{"compound": "TaWCo9Cu", "space_group": "R3m", "method": "PBEsol+DMFT", "largest lasting moment of a d shell in the paramagnet [μB]": 0.707, "largest instantaneous moment of a d shell [μB]": 1.559, "mass enhancement of the quasiparticles": 1.937}
{"compound": "Ca8Co", "space_group": "Fm-3m", "method": "DFT-PBEsol", "longitudinal speed of sound in a polycrystal [km/s]": 4.049, "transverse speed of sound in a polycrystal [km/s]": 2.223, "elastic Debye temperature [K]": 222.8}
{"compound": "FeZn6Ga6", "space_group": "C2/m", "method": "PBEsol+SOC", "density of states within about 0.4 eV of the Fermi level [states/eV per atom]": 0.449, "largest spin moment on one atom [μB]": 0.911, "largest orbital moment on one atom, in size [μB]": 0.053}
{"compound": "MoCu5", "space_group": "P-62m", "system": "in the MoPd5 lattice", "method": "DFT-PBEsol", "bulk modulus [GPa]": 60}
{"compound": "Cd8SeS3Te4", "space_group": "C2", "system": "in the Hg8SeS3Te4 lattice", "method": "r2SCANh", "theoretical band gap [eV]": 1.6}
{"compound": "tetragonal SrTiO3", "space_group": "I4/mcm", "system": "+1.5% biaxial strain in the (110) plane", "method": "DFT-PBEsol", "theoretical smallest direct gap [eV]": 1.922, "measured": "unstrained SrTiO3 (I4/mcm): band gap = 3.2 eV (single crystal, 4.2 K, spectroscopic ellipsometry)"}
{"compound": "Zr2BAs", "space_group": "Cmcm", "method": "AM05", "remark": "doubtful: it includes the strain energy of another functional's geometry", "energy of formation [eV per atom]": -0.8}
{"compound": "CaPb2Se3", "space_group": "I4/mmm", "method": "MS2", "volume [Å³ per atom]": 28}
{"compound": "Ni6Al5Si", "space_group": "Cmmm", "method": "DFT-PBEsol", "remark": "without LO-TO splitting", "top optical phonon [cm⁻¹]": 374}
{"compound": "Cs2CaCu2S4", "space_group": "C2/m", "method": "PET-OMAD-S (machine-learned potential)", "lowest optical phonon at the zone centre (negative if imaginary) [cm⁻¹]": 44.21}
{"compound": "MgCdB4", "space_group": "Cm", "method": "DFT-r2SCAN", "volume [Å³ per atom]": 10}
{"compound": "Ag3CuSn2", "space_group": "Amm2", "method": "DFT-PBEsol", "energy of formation [eV per atom]": 0.0}
{"compound": "C12H10Cl2HgN2O4", "space_group": "P-1", "system": "external pressure of 1 GPa", "method": "rVV10", "volume [Å³ per atom]": 11, "measured": "C12H10Cl2HgN2O4 (P-1) at ambient pressure: volume = 11.63 Å³/atom (298 K, diffraction)"}
{"compound": "YSb2O4Cl", "space_group": "P4/mmm", "method": "DFT-r2SCAN", "elastic constant C13 [GPa]": 34.35, "elastic constant C33 [GPa]": 99.29, "elastic constant C44 [GPa]": 26.05, "Poisson's ratio (Hill average)": 0.270, "longitudinal speed of sound in a polycrystal [km/s]": 5.051, "transverse speed of sound in a polycrystal [km/s]": 2.835}
{"compound": "Cd6Hg2Se5Te3", "space_group": "P3m1", "method": "DFT-HSE06", "theoretical band gap [eV]": 0.3}
{"compound": "In5N3As2", "space_group": "C2", "method": "DFT-r2SCAN", "lattice constant a [Å]": 11.95, "lattice constant b [Å]": 5.444, "lattice constant c [Å]": 8.489, "density [g/cm³]": 6.418, "mean distance to the nearest neighbour [Å]": 2.272, "β of the conventional cell [°]": 134.2}
{"compound": "Hf2Pt3Si4", "space_group": "P-3m1", "method": "DFT-PBEsol", "remark": "doubtful: two programs disagree under PBEsol", "extinction coefficient at 589 nm": 2.377, "refractive index at 193 nm": 2.261}
{"compound": "Mg2Hg2SeTe3", "space_group": "R3m", "method": "MACE-MPA-0 (machine-learned potential)", "lowest optical phonon at the zone centre (negative if imaginary) [cm⁻¹]": 20.37}
{"compound": "Hf3Fe", "space_group": "Pm-3n", "method": "r2SCAN+rVV10", "remark": "not the ground state", "energy of formation [eV per atom]": 0.2}
{"compound": "rosiaite-type PbSb2O6", "system": "-3% biaxial strain parallel to (0001)", "method": "DFT-PBEsol", "mean electron mass [electron masses]": 0.37}
{"compound": "CrGa2S4", "space_group": "P-3m1", "method": "PBEsol+DMFT", "theoretical band gap [eV]": 0.0}
{"compound": "β-PdCu", "method": "DFT-r2SCAN", "lattice constant a [Å]": 2.984, "density [g/cm³]": 10.62, "mean distance to the nearest neighbour [Å]": 2.584, "measured": "a = 2.995 Å (CsCl type (B2))"}
{"compound": "Sr3Cu2Zn2As4", "space_group": "P-3m1", "system": "+1.2% biaxial strain in the (0001) plane", "method": "SevenNet-l3i5 (machine-learned potential)", "energy relative to the unstrained cell [meV/atom]": 2.441, "mean in-plane stress, positive in tension [GPa]": 1.393}
{"compound": "Ir3Si", "space_group": "I4/mcm", "system": "ε_biax = +4.5% in the (001) plane, all other strains zero", "method": "vdW-DF-C09", "density of states within about 0.2 eV of the Fermi level [states/eV per atom]": 0.843}